Computed values

| compound | space group | case | method | remark | result | lab value |
|---|---|---|---|---|---|---|
| La3Ni4Si4 | Immm | -1% biaxial strain in the (001) plane | PET-MAD-S 1.6 (machine-learned potential) | - | average volume per atom 18.3 Å^3/atom | - |
| HfZrO4 | P-4m2 | - | DFT-PBEsol | - | cell parameter a 3.569 Å; lattice parameter c 5.154 Å; mass density 8.440 g cm⁻³; mean nearest-neighbour (NN) spacing 2.067 Å | - |
| Co3PtNiSi5 | P4mm | - | DFT-PBEsol | doubtful: it includes the strain energy of another functional's geometry | formation energy from the elements -0.43 eV atom⁻¹ | - |
| chalcopyrite CuTlSe$_2$ | - | - | DFT-PBE | - | average volume per atom 26.7 Å^3/atom | volume 24.81 Å³/atom (diffraction) |
| silver niobium oxide AgNbO$_3$ | #221 | - | DFT-r2SCAN | - | electron effective mass m* 0.42 m_e | - |
| ordered Ga$_{0.2}$Al$_{0.8}$Sb | #44 | -1.5% biaxial strain in the (010) plane | DFT-PBEsol | - | maximum first-shell Al–neighbour separation r$_{max}$ 2.663 Å; ε$_{zz}$ (z normal to the (010) plane) 1.032 % | - |
| ordered MoS$_{0.75}$Te$_{1.25}$ | #8 | - | r2SCAN+rVV10 | - | calculated band gap 0.28 eV | - |
| silver gold selenide AgAuSe | #63 | - | SevenNet-0 (machine-learned potential) | - | compression modulus 34 GPa | - |